CaLiSb [No. 62]; HSE06; theoretical energy band gap 1.21 eV
FeTl2NaO6 [No. 14]; r²SCAN+U; highest magnetic moment on any atom 2.68 Bohr magnetons; volume magnetization μ_0M 0.00 T; energy of the lowest non-ferromagnetic order relative to the ferromagnetic state -6 meV per magnetic atom
AlKF3 [No. 225]; r²SCAN; volumetric mass density 2.64 g/cm^3; decomposition energy (negative if stable) 342 meV atom⁻¹; E_coh per atom 4.41 eV/atom
LiPd2Si [Fm-3m]; r²SCAN; volumetric mass density 8.00 g/cm^3; decomposition energy (negative if stable) -28 meV atom⁻¹; E_coh per atom 4.29 eV/atom; density of states at the Fermi level 0.38 per eV per atom
TiCu3CsS4 [No. 11]; HSE06; theoretical minimum direct band gap 2.80 eV
GeF3 [No. 225]; HSE06; net magnetization 0.00 Bohr magnetons per atom
ditellurium bromide [No. 12]; diffusion Monte Carlo on cohesion (with LDA's fixed nodes, against r²SCAN+rVV10); cohesive energy correction ΔE_coh from diffusion quantum Monte Carlo -0.18 eV/atom
TiLi3KO4 [No. 42]; r²SCANh; theoretical minimum direct band gap 5.88 eV; volumetric mass density 2.62 g/cm^3; decomposition energy (negative if stable) 77 meV atom⁻¹
VK3Se4 [No. 36], no spin; GGA-PBE; mean atomic volume 32.7 A^3/atom
triiron tetraselenide [No. 12]; r²SCAN; highest magnetic moment on any atom 3.27 Bohr magnetons; volume magnetization μ_0M 0.00 T; abs(P(E_F)) 0.0 %; energy of the lowest non-ferromagnetic order relative to the ferromagnetic state -162 meV per magnetic atom [measured: ordered moment 2.27 μB (monoclinic Cr3S4 type, powder, for Fe, 4.2 K, neutron diffraction), saturation magnetisation 0.101 T (monoclinic, NiAs type with ordered vacancies, single crystal, 90 K, torque)]
ThFe8Ga4 [I4/mmm]; r²SCAN; volumetric mass density 8.57 g/cm^3; decomposition energy (negative if stable) 52 meV atom⁻¹; E_coh per atom 4.40 eV/atom; density of states at the Fermi level 0.37 per eV per atom
LaVO3 [R-3m]; PBE+U; theoretical minimum direct band gap 1.36 eV
cubic potassium hexabromoplatinate(IV); r²SCAN+D3; ΔE_f -1.15 eV/atom [measured: formation enthalpy -1040 kJ/mol, or -1.198 eV/atom (single crystal, 298 K)]
Ag3Pr2CsTe5 [No. 63]; r²SCAN+rVV10; ΔE_f -1.07 eV/atom
NbCsI4Cl2 [No. 8]; HSEsol; theoretical minimum direct band gap 1.58 eV; volumetric mass density 4.20 g/cm^3; decomposition energy (negative if stable) 39 meV atom⁻¹
Sr2(CN2)Br2 [C2/m]; r²SCAN; volumetric mass density 3.86 g/cm^3; decomposition energy (negative if stable) -35 meV atom⁻¹; E_coh per atom 4.98 eV/atom
GdCs3I2Cl4 [No. 15]; GGA-PBE; theoretical energy band gap 2.00 eV
ZnCu2O3 [No. 22], pair: Cu Zn; PET-OMATPES scaled to r²SCAN+rVV10, in a cluster expansion on structures that the potential relaxed and DFT didn't; order–disorder T_c (MLIP cluster expansion, rescaled to DFT) 3692 K; antisite concentration at 1000 K from a DFT-scaled cluster expansion of a machine-learned potential 0.8 %; ordering energy ΔE_ord (CE of a machine-learned interatomic potential, with scaling to DFT) 103 meV atom⁻¹
Co2I3Cl [No. 4]; r²SCAN+rVV10; ΔE_f -0.43 eV/atom
CuMn2NaAs2 [No. 59]; r²SCAN; volumetric mass density 5.06 g/cm^3; decomposition energy (negative if stable) 29 meV atom⁻¹; E_coh per atom 3.32 eV/atom
Zn2Co4Gd3Si6 [No. 139]; r²SCAN; volumetric mass density 7.16 g/cm^3; decomposition energy (negative if stable) 14 meV atom⁻¹; E_coh per atom 4.76 eV/atom; density of states at the Fermi level 0.37 per eV per atom
RbK2Mg2F7 [I4/mmm]; HSE06; theoretical energy band gap 8.99 eV
Cu2CsI3 [No. 216]; HSE06; theoretical energy band gap 2.24 eV
half-Heusler lithium zinc nitride; G0W0 with the Wannier-Mott model (from r²SCAN); energy of the lowest-lying direct excitonic state at the G₀W₀+BSE level 1.97 eV